When NiAs-type MoN (P63/mmc) (+2.25% uniaxial strain along [0001]) is calculated with LDA, the volume is 10 Å³ per atom. In the lab, unstrained MoN (P63mc) shows a volume of 10.01 Å³/atom (diffraction).
We ran PBEsol on CoPtNi2Si4 (Pm) and found that its density of states within about 0.2 eV of the Fermi level is 0.267 states/eV per atom.
When CuZnO2 (#156) is calculated with r²SCAN, the volume is 12 Å³ per atom.
We ran PBEsol on InGa2Al3As2P4 (P1) and found that its formation energy is -0.4 eV per atom.
When MoAl5 (P6322) is calculated with PBE, the volume is 15 Å³ per atom. Experimentally, MoAl5 (P6322) has a volume of 15.43 Å³/atom (diffraction).
We ran HSE06@PBE on a sheet of SnSeS and found that its electron affinity is 5.0 eV.
When BAl3Sb4 (#115) is calculated with PET-MAD-S 1.6 (machine-learned potential), the volume is 26 Å³ per atom.
We ran PBEsol on CdHgSTe (#156) (+2% biaxial strain in (0001), no Poisson relaxation) and found that its calculated band gap is 0.0 eV.